DFT results

Zinc substituting for silver in NaAgIn₂Te₄ (I4̄) (1/4 substitution) was studied in r2SCAN meta-GGA, where its lattice constant a equals 6.753 Å, its lattice constant c equals 12.71 Å, its mean distance from the doped site to its 4 nearest neighbours equals 2.691 Å and its change in volume per atom equals 0.129 %. Pb substituting for Sc in ScGeTaO6 (P42nm) (1 in 4) was studied in r2SCAN meta-GGA, where its lattice constant a equals 4.680 Å, its lattice constant c equals 9.242 Å, its mean distance from the doped site to its 6 nearest neighbours equals 2.257 Å and its change in volume per atom equals 2.530 %. ordered In₀.₅Ga₀.₅S₀.₅Te₀.₅ (P6̄m2) was studied in r2SCAN+D3(BJ), where its lattice constant a equals 3.948 Å and its lattice constant c equals 16.77 Å. Within DFT (PBEsol), Rb₂VF₅ (Immm) is found to have a lattice constant a of 3.939 Å, a lattice constant b of 6.327 Å, a lattice constant c of 11.58 Å, a density of 3.648 g/cm³, a mean distance to the nearest neighbour of 2.137 Å and a mean distance from V to its 6 nearest neighbours of 1.942 Å. Within r2SCAN+D3(BJ), Ge2SSe3 (Cm) is found to have a lattice constant a of 11.03 Å, a lattice constant b of 6.060 Å, a lattice constant c of 6.154 Å and a β of the conventional cell of 123.7 °. Within r2SCAN meta-GGA, sulfur substituting for selenium in AgCuCdSnSe₄ (I4̄) (1/20 substitution) is found to have a lattice constant a of 5.847 Å, a lattice constant c of 12.18 Å, a mean distance from the doped site to its 4 nearest neighbours of 2.460 Å and a change in volume per atom of -0.731 %. Within r2SCAN meta-GGA, cobalt substituting for platinum (next to 12 Pt) in Pt₇Cu (Fm3̄m) (1/28 substitution) is found to have a lattice constant a of 7.786 Å, a mean distance from the doped site to its 12 nearest neighbours of 2.713 Å and a change in volume per atom of -0.730 %. Within HSE06 hybrid DFT, iridium substituting for cadmium in zinc-blende cadmium sulfide (F4̄3m) (1/16 substitution) is found to have a lattice constant a of 5.860 Å, a mean distance from the doped site to its 4 nearest neighbours of 2.392 Å and a change in volume per atom of -1.292 %. Iron substituting for molybdenum in TiWMo₂Si₈ (P4/mmm) (1/8 substitution) was studied in r2SCAN meta-GGA, where its lattice constant a equals 3.191 Å, its lattice constant c equals 15.79 Å, its mean distance from the doped site to its 10 nearest neighbours equals 2.592 Å and its change in volume per atom equals -0.866 %. Within r2SCAN meta-GGA, In7P3As3Sb (Imm2) is found to have a lattice constant a of 4.305 Å, a lattice constant b of 4.306 Å and a lattice constant c of 42.55 Å. La₄MnOSe₆ (P6₃mc) was studied in DFT (PBEsol), where its lattice constant a equals 9.655 Å and its lattice constant c equals 7.006 Å. Experimentally, it has a = 9.76, c = 7.072 Å (153 K, X-ray diffraction). Within r2SCAN meta-GGA, CaY₂In₉ (P4/mmm) is found to have a lattice constant a of 4.637 Å and a lattice constant c of 13.87 Å. ZnTe (zinc telluride) (R3̄m) was studied in r2SCAN+D3(BJ), where its lattice constant a equals 4.275 Å and its lattice constant c equals 21.12 Å. TaCu₃ (P4/mmm) was studied in r2SCAN meta-GGA, where its lattice constant a equals 2.839 Å and its lattice constant c equals 6.511 Å. Within r2SCAN meta-GGA, Y3Au2Ge4 (C2/m) is found to have a lattice constant a of 10.81 Å, a lattice constant b of 4.373 Å, a lattice constant c of 8.308 Å, a density of 8.240 g/cm³, a mean distance to the nearest neighbour of 2.657 Å and a β of the conventional cell of 102.6 °. Rb₂AgAsS₄ (P1̄) was studied in HSE06 hybrid DFT, where its lattice constant a equals 6.822 Å, its lattice constant b equals 7.109 Å and its lattice constant c equals 11.24 Å. Tin substituting for germanium (8-fold site) in Pd₂₅Ge₉ (P3̄) (1/9 substitution) was studied in r2SCAN meta-GGA, where its lattice constant a equals 7.413 Å, its lattice constant c equals 10.76 Å, its mean distance from the doped site to its 8 nearest neighbours equals 2.656 Å and its change in volume per atom equals 1.258 %. Sulfur substituting for arsenic (next to 4 Ga) in InGa₂As₃ (P31m) (1/18 substitution) was studied in r2SCAN meta-GGA, where its lattice constant a equals 7.142 Å and its lattice constant c equals 6.723 Å. Within HSE06 hybrid DFT, rhombohedral BiAlO3 (R3c) is found to have a lattice constant a of 5.366 Å and a lattice constant c of 13.38 Å. In experiments on it, a = 5.375, c = 13.393 Å (trigonal). Within r2SCAN+rVV10, NbOBrI₂ (C2/m) is found to have a lattice constant a of 14.07 Å, a lattice constant b of 3.846 Å and a lattice constant c of 12.17 Å. Within r2SCAN meta-GGA, zirconium substituting for hafnium in Hf₂WCr₃ (R3̄m) (with 6.25% zirconium) is found to have a lattice constant a of 5.067 Å, a lattice constant c of 12.60 Å, a mean distance from the doped site to its 16 nearest neighbours of 3.025 Å and a change in volume per atom of 0.122 %. Within r2SCAN meta-GGA, tellurium substituting for arsenic (next to 4 In) in ordered In₀.₈₇₅Ga₀.₁₂₅As (I4̄m2) (1/16 substitution) is found to have a lattice constant a of 8.644 Å, a lattice constant c of 12.19 Å, a mean distance from the doped site to its 4 nearest neighbours of 2.875 Å and a change in volume per atom of 2.542 %. Cobalt substituting for rhodium in VRh (P4/mmm) (1/16 substitution) was studied in r2SCAN meta-GGA, where its lattice constant a equals 2.709 Å, its lattice constant c equals 3.620 Å, its mean distance from the doped site to its 12 nearest neighbours equals 2.602 Å and its change in volume per atom equals -0.847 %. Hf₂ZrN₂ (R3m) was studied in r2SCAN meta-GGA, where its lattice constant a equals 3.214 Å and its lattice constant c equals 23.75 Å. Ba₈CuGa₂ (C2/m) was studied in r2SCAN meta-GGA, where its lattice constant a equals 21.16 Å, its lattice constant b equals 5.712 Å, its lattice constant c equals 8.052 Å and its β of the conventional cell equals 104.6 °. Within r2SCAN meta-GGA, Mn substituting for Pt in Pt2CuAl (P4/mmm) (1 in 16) is found to have a lattice constant a of 3.950 Å, a lattice constant c of 3.532 Å, a mean distance from the doped site to its 12 nearest neighbours of 2.702 Å and a change in volume per atom of 0.206 %. Ti₅In₆ (Immm) was studied in r2SCAN meta-GGA, where its lattice constant a equals 4.550 Å, its lattice constant b equals 7.218 Å, its lattice constant c equals 13.31 Å, its density equals 7.053 g/cm³, its mean distance to the nearest neighbour equals 2.852 Å and its shortest distance between two atoms equals 2.796 Å. Within r2SCAN meta-GGA, HfZrGe2O8 (Pm) is found to have a lattice constant a of 4.603 Å, a lattice constant b of 3.082 Å and a lattice constant c of 9.301 Å. Nitrogen substituting for oxygen (site 2 of 3) in BaWO₄ (barium tungstate) (P2₁/m) (1/16 substitution) was studied in r2SCAN meta-GGA, where its lattice constant a equals 4.219 Å, its lattice constant b equals 5.778 Å, its lattice constant c equals 7.581 Å, its mean distance from the doped site to its nearest neighbour equals 1.875 Å and its change in volume per atom equals -0.153 %. Cobalt substituting for iron (site 1 of 4) in Sc₃Fe₈Ga (Cm) (1/24 substitution) was studied in r2SCAN meta-GGA, where its lattice constant a equals 8.558 Å, its lattice constant b equals 4.940 Å, its lattice constant c equals 8.534 Å, its mean distance from the doped site to its 6 nearest neighbours equals 2.443 Å and its change in volume per atom equals -0.302 %. Within r2SCAN meta-GGA, As substituting for S (site 1 of 3) in La3MnGaS7 (P63) (1 in 14) (remark: not the ground state) is found to have a lattice constant a of 10.26 Å, a lattice constant c of 6.202 Å, a mean distance from the doped site to its nearest neighbour of 2.306 Å and a change in volume per atom of 1.582 %. Within r2SCAN meta-GGA, ScHfCu (I4mm) is found to have a lattice constant a of 3.174 Å, a lattice constant c of 11.29 Å, a density of 8.381 g/cm³, a mean distance to the nearest neighbour of 2.806 Å and a shortest distance between two atoms of 2.775 Å.